Calculated properties

tetragonal PtNb2 in I4/mcm by HSE06 (remark: without LO-TO splitting) → highest phonon wavenumber at q = 0 (without LO–TO splitting) 275 cm⁻¹
rhombohedral HfSeH2 in R3m by PBEsol (remark: without LO-TO splitting) → highest phonon wavenumber at q = 0 (without LO–TO splitting) 1404 cm⁻¹
monoclinic ZnCu2SiS2Te2 in C2, biaxially strained by +0.75% in the (001) plane by r2SCAN (remark: without LO-TO splitting) → highest phonon wavenumber at q = 0 (without LO–TO splitting) 452 cm⁻¹
trigonal Pd3Mg2Sb in P-3m1, biaxially strained by -1.2% in the (0001) plane by HSE06 (remark: without LO-TO splitting) → highest phonon wavenumber at q = 0 (without LO–TO splitting) 266 cm⁻¹
WZ GaAs by LDA (remark: without LO-TO splitting) → highest phonon wavenumber at q = 0 (without LO–TO splitting) 270 cm⁻¹; vs experiment: GaAs (P63mc): highest zone-centre phonon 267 cm⁻¹ (nanostructure, Raman scattering at room temperature)
orthorhombic Co4W2NbZrTa4 in Amm2, biaxially strained by +1.5% in the (001) plane by r2SCAN (remark: without LO-TO splitting) → highest phonon wavenumber at q = 0 (without LO–TO splitting) 316 cm⁻¹
rhombohedral Ni2LiIO6 in R3 by CAM-B3LYP (remark: without LO-TO splitting) → highest phonon wavenumber at q = 0 (without LO–TO splitting) 729 cm⁻¹
rhombohedral Al2In3As2Sb3 in R3m by SevenNet-0+D3(BJ) (machine-learned potential) (remark: without LO-TO splitting) → highest phonon wavenumber at q = 0 (without LO–TO splitting) 309 cm⁻¹
Na2Li2PtO4 in C2/m by PBEsol (remark: without LO-TO splitting) → highest phonon wavenumber at q = 0 (without LO–TO splitting) 585 cm⁻¹
orthorhombic LuYKF7 in Amm2 by PET-MAD-S 1.6+D3(BJ) (machine-learned potential) (remark: without LO-TO splitting) → highest phonon wavenumber at q = 0 (without LO–TO splitting) 526 cm⁻¹
orthorhombic Zn2PdLaSi in Imm2 by PBEsol (remark: without LO-TO splitting) → highest phonon wavenumber at q = 0 (without LO–TO splitting) 311 cm⁻¹
monoclinic Y4CaSe7 in Cm by PBEsol (remark: without LO-TO splitting) → highest phonon wavenumber at q = 0 (without LO–TO splitting) 235 cm⁻¹
trigonal Al3BN2As2 in P3m1 by MACE-MPA-0 (machine-learned potential) (remark: without LO-TO splitting) → highest phonon wavenumber at q = 0 (without LO–TO splitting) 651 cm⁻¹
tetragonal Pt8B3C in P4/mmm by PBEsol (remark: without LO-TO splitting) → highest phonon wavenumber at q = 0 (without LO–TO splitting) 494 cm⁻¹
hexagonal VTi2C2Si in P-6m2 by PET-MAD-S 1.6 (machine-learned potential) (remark: without LO-TO splitting) → highest phonon wavenumber at q = 0 (without LO–TO splitting) 638 cm⁻¹
orthorhombic Co2Rb3CsO4 in Amm2 by PBEsol (remark: without LO-TO splitting) → highest phonon wavenumber at q = 0 (without LO–TO splitting) 803 cm⁻¹
monoclinic NaICl2 in C2/c, biaxially strained by +2% in the (001) plane, cell otherwise fixed by MACE-MPA-0 (machine-learned potential) (remark: without LO-TO splitting) → highest phonon wavenumber at q = 0 (without LO–TO splitting) 268 cm⁻¹
monoclinic NaPS2 in C2/c by PBEsol (remark: without LO-TO splitting) → highest phonon wavenumber at q = 0 (without LO–TO splitting) 466 cm⁻¹
trigonal Al3In3PSb5 in P3m1 by r2SCAN (remark: without LO-TO splitting) → highest phonon wavenumber at q = 0 (without LO–TO splitting) 411 cm⁻¹
cubic FeRuHfSc in F-43m by PBEsol (remark: without LO-TO splitting) → highest phonon wavenumber at q = 0 (without LO–TO splitting) 260 cm⁻¹
tetragonal BiK2OF5 in I4mm by PBEsol (remark: without LO-TO splitting) → highest phonon wavenumber at q = 0 (without LO–TO splitting) 667 cm⁻¹
tetragonal PbSe2 in I4/mcm, +0.75% [100] uniaxial strain by r2SCAN (remark: doubtful: the cell may not be fully relaxed; without LO-TO splitting) → highest phonon wavenumber at q = 0 (without LO–TO splitting) 271 cm⁻¹
hexagonal Ca3BAsO3 in P63/mmc by MACE-MPA-0+D3(BJ) (machine-learned potential) (remark: without LO-TO splitting) → highest phonon wavenumber at q = 0 (without LO–TO splitting) 1276 cm⁻¹
rhombohedral SnPd2Ca in R-3m by PET-MAD-S 1.6 (machine-learned potential) (remark: without LO-TO splitting) → highest phonon wavenumber at q = 0 (without LO–TO splitting) 209 cm⁻¹
monoclinic Al2TaF8 in C2/m by r2SCAN+rVV10 (remark: without LO-TO splitting) → highest phonon wavenumber at q = 0 (without LO–TO splitting) 843 cm⁻¹
rhombohedral Ga5N2P3 in R3m by PBEsol (remark: without LO-TO splitting) → highest phonon wavenumber at q = 0 (without LO–TO splitting) 615 cm⁻¹
monoclinic GaAl2In3Sb6 in C2/m by r2SCAN (remark: without LO-TO splitting) → highest phonon wavenumber at q = 0 (without LO–TO splitting) 210 cm⁻¹
trigonal Ru2TiCN2 in P-3m1 by HSE06 (remark: without LO-TO splitting) → highest phonon wavenumber at q = 0 (without LO–TO splitting) 605 cm⁻¹
cubic AuK4Cl3 in Pm-3m by r2SCAN (remark: without LO-TO splitting) → highest phonon wavenumber at q = 0 (without LO–TO splitting) 141 cm⁻¹
orthorhombic AgCo2Zr2 in Immm, constrained to the Zr2Co2Cu lattice by HSE06 (remark: without LO-TO splitting) → highest phonon wavenumber at q = 0 (without LO–TO splitting) 366 cm⁻¹
Mg3AlGaSe6 in R3m, +3% uniaxial strain along [1-100] by rVV10 (remark: without LO-TO splitting) → highest phonon wavenumber at q = 0 (without LO–TO splitting) 340 cm⁻¹
rhombohedral SnHgF6 in R-3 by HSE06 (remark: without LO-TO splitting) → highest phonon wavenumber at q = 0 (without LO–TO splitting) 609 cm⁻¹